Simulation summary

According to vdW-DF2, monoclinic zirconium trisulfide (P2₁/m) (remark: without LO-TO splitting) has a highest optical phonon frequency at Γ of 480 cm^-1. Experimentally, it has a highest zone-centre phonon of 530 cm⁻¹ (Raman).
At the revPBE+D3 level, RbFeMo2O8 (P-3m1) (remark: D3 may have made this false; without LO-TO splitting) shows a highest optical phonon frequency at Γ of 931 cm^-1.
At the optB86b-vdW level, titanium nitride (remark: without LO-TO splitting) shows a highest optical phonon frequency at Γ of 528 cm^-1.
According to RPBE, rock salt niobium carbide (Fm3̄m) (remark: without LO-TO splitting) has a highest optical phonon frequency at Γ of 505 cm^-1. Experiment gives NbC (Fm-3m) a zone-centre TO phonon of 17 THz (zone-centre optical mode, TO and LO not distinguished).
At the r2SCAN0 level, RbClO3 (R3m) (remark: without LO-TO splitting) shows a highest optical phonon frequency at Γ of 1021 cm^-1.
At the r2SCAN+D3 level, chalcopyrite CuGaS2 (I-42d) (remark: without LO-TO splitting) shows a highest optical phonon frequency at Γ of 369 cm^-1. Experimentally, it has a highest zone-centre phonon of 372 cm⁻¹ (chalcopyrite, Raman spectroscopy).
According to optB86b-vdW, monoclinic EuGeKS₄ (P2₁) (remark: without LO-TO splitting) has a highest optical phonon frequency at Γ of 396 cm^-1.
According to r2SCAN+D4, normal spinel magnesium aluminate (remark: without LO-TO splitting) has a highest optical phonon frequency at Γ of 776 cm^-1. As measured, it has a highest zone-centre phonon of 768 cm⁻¹ (cubic spinel, single crystal, confocal Raman).
At the BEEF-vdW level, hexagonal beryllium (P6₃/mmc) (remark: without LO-TO splitting) shows a highest optical phonon frequency at Γ of 708 cm^-1.
According to revTPSS, CrBr3 (R-3) (remark: it relaxed far from the starting structure; without LO-TO splitting) has a highest optical phonon frequency at Γ of 304 cm^-1. Experiment gives it a highest zone-centre phonon of 278 cm⁻¹ (rhombohedral BiI3 type, single crystal, Raman spectroscopy).
According to vdW-DF2, Ruddlesden-Popper Sr2TiO4 (I4/mmm) (remark: without LO-TO splitting) has a highest optical phonon frequency at Γ of 520 cm^-1. Experimentally, Sr2TiO4 (I4/mmm) has a highest zone-centre phonon of 578 cm⁻¹ (powder, Raman).
At the r2SCAN+D3 level, B1 lead telluride (remark: without LO-TO splitting) shows a highest optical phonon frequency at Γ of 32 cm^-1. In experiments on it, the highest zone-centre phonon is 31.46 cm⁻¹ (rocksalt, 296 K, inelastic neutron scattering).
At the BLYP level, alpha-lithium iridate (C2/m) (remark: without LO-TO splitting) shows a highest optical phonon frequency at Γ of 629 cm^-1. In experiments on Li2IrO3 (C2/m), the highest zone-centre phonon is 640 cm⁻¹ (powder, micro-Raman).
According to r2SCAN+D4, rutile manganese(II) fluoride (remark: without LO-TO splitting) has a highest optical phonon frequency at Γ of 481 cm^-1. Experimentally, MnF2 (P42/mnm) has a highest zone-centre phonon of 476 cm⁻¹ (polarized Raman scattering at room temperature).
According to PBE+D3, PtSe2 (P-3m1) (remark: without LO-TO splitting) has a highest optical phonon frequency at Γ of 217 cm^-1.
At the rev-vdW-DF2 level, gallium nitride (remark: without LO-TO splitting) shows a highest optical phonon frequency at Γ of 665 cm^-1. Measurements on it find a highest zone-centre phonon of 692 cm⁻¹ (300 K, inelastic x-ray scattering).
At the GGA-PBE level, SrBi2Nb2O9 (Cmc21) (remark: without LO-TO splitting) shows a highest optical phonon frequency at Γ of 843 cm^-1.
At the vdW-DF3-opt2 level, chalcopyrite silver gallium sulfide (I4̄2d) (remark: without LO-TO splitting) shows a highest optical phonon frequency at Γ of 345 cm^-1. Measurements on it find a highest zone-centre phonon of 368 cm⁻¹ (a transverse E mode).
According to revPBE, chalcostibite copper antimony disulfide (Pnma) (remark: without LO-TO splitting) has a highest optical phonon frequency at Γ of 313 cm^-1. Measurements on CuSbS2 (orthorhombic chalcostibite, Pnma) find a highest zone-centre phonon of 332 cm⁻¹ (film, Raman spectroscopy).
At the vdW-DF3-opt2 level, ZrSnS3 (Pnma) (remark: without LO-TO splitting) shows a highest optical phonon frequency at Γ of 329 cm^-1. In the lab, it shows a highest zone-centre phonon of 331.5 cm⁻¹ (single crystal, 5 K, Raman).
According to r2SCAN+D4, zinc-blende AlAs (F-43m) (remark: without LO-TO splitting) has a highest optical phonon frequency at Γ of 362 cm^-1. Experiment gives it a highest zone-centre phonon of 363 cm⁻¹ (zinc blende, Raman).
At the B3LYP level, zinc-blende HgSe (F-43m) (remark: without LO-TO splitting) shows a highest optical phonon frequency at Γ of 105 cm^-1. Experiment gives it a highest zone-centre phonon of 133 cm⁻¹ (90 K, Raman scattering).
At the RPBE level, orthorhombic neodymium gallate (remark: without LO-TO splitting) shows a highest optical phonon frequency at Γ of 607 cm^-1.
According to revTPSS, cubic boron arsenide (remark: without LO-TO splitting) has a highest optical phonon frequency at Γ of 686 cm^-1. When it is measured, the highest zone-centre phonon is 697.7 cm⁻¹ (zinc blende, single crystal, Raman spectroscopy).
At the r2SCAN+U, harmonic level, monoclinic nickel tungstate (P2/c) (remark: without LO-TO splitting) shows a highest optical phonon frequency at Γ of 893 cm^-1. As measured, it has a highest zone-centre phonon of 892 cm⁻¹ (monoclinic wolframite, single crystal, 300 K, polarized Raman scattering).
According to PBE+D3, layered lithium cobalt oxide (remark: without LO-TO splitting) has a highest optical phonon frequency at Γ of 585 cm^-1. In experiments on LiCoO2 (R-3m), the highest zone-centre phonon is 595 cm⁻¹ (rhombohedral layered, Raman spectroscopy).
According to PBEsol, harmonic, on the crystal relaxed again in that, hexagonal cadmium selenide (remark: without LO-TO splitting) has a highest optical phonon frequency at Γ of 184 cm^-1.
According to r2SCANh, rock-salt CaS (Fm-3m) (remark: without LO-TO splitting) has a highest optical phonon frequency at Γ of 230 cm^-1. As measured, it has a highest zone-centre phonon of 229 cm⁻¹ (single crystal, infrared reflection).
At the PET-MAD, harmonic, on a structure that the potential relaxed and DFT didn't level, cubic boron nitride (remark: without LO-TO splitting) shows a highest optical phonon frequency at Γ of 1021 cm^-1. Experiment gives BN (F-43m) a highest zone-centre phonon of 1055 cm⁻¹ (zinc blende, UV Raman).
According to PBE+U, perovskite rubidium cobalt fluoride (remark: without LO-TO splitting) has a highest optical phonon frequency at Γ of 336 cm^-1. In experiments on it, the highest zone-centre phonon is 372.6 cm⁻¹ (infrared reflectivity fit).
At the AM05 level, monoclinic gallium(III) sulfide (Cc) (remark: without LO-TO splitting) shows a highest optical phonon frequency at Γ of 395 cm^-1. Measurements on Ga2S3 (Cc) find a highest zone-centre phonon of 411 cm⁻¹ (powder, infrared spectroscopy).
According to BEEF-vdW, inverse spinel nickel ferrite (Imma) (remark: without LO-TO splitting) has a highest optical phonon frequency at Γ of 592 cm^-1. In the lab, NiFe2O4 (inverse spinel, Fd-3m) shows a highest zone-centre phonon of 704 cm⁻¹ (single crystal, 300 K, polarized Raman spectroscopy).